r²SCAN run on Sc2SiS (space group I4_1/amd) finished: V/N = 19 Å^3/atom
PBEsol run on Hf3TiO8 (space group P-43m) finished: V/N = 11 Å^3/atom
r²SCAN run on InNb6S8 (space group P-3) finished: V/N = 18 Å^3/atom
r²SCAN run on TiSiSe (space group P4/nmm), spin-unpolarized finished: V/N = 18 Å^3/atom
PBEsol run on Bi4Te (space group P-3m1) finished: V/N = 33 Å^3/atom
vdW-DF-cx run on SeS (space group P3221) finished: V/N = 23 Å^3/atom
r2SCAN+U run on FeGaRh2O6 (space group R3) finished: V/N = 10 Å^3/atom
r²SCAN run on KNaLiBaInTe3 (space group P3m1) finished: V/N = 38 Å^3/atom
PBEsol run on Ag4CdSn (space group Amm2) finished: V/N = 18 Å^3/atom
r2SCAN+rVV10 run on Y2HfS5 (space group Pnma) finished: V/N = 20 Å^3/atom [experiment: volume = 19.96 Å³/atom (diffraction)]
r2SCAN+U run on GdV2O4 (space group Fddd) finished: V/N = 12 Å^3/atom
r²SCAN run on NaCr3Te3 (space group P6_3/m) finished: V/N = 25 Å^3/atom
r2SCAN+U run on Nb2VO4 (space group Pbcn) finished: V/N = 11 Å^3/atom
HSE06 run on GeOF2 (space group Cc) finished: V/N = 12 Å^3/atom
r2SCANh run on tetragonal zinc diphosphide finished: V/N = 20 Å^3/atom [experiment: volume = 19.82 Å³/atom (diffraction)]
r²SCAN run on HfTaC2 (space group P4/mmm) finished: V/N = 12 Å^3/atom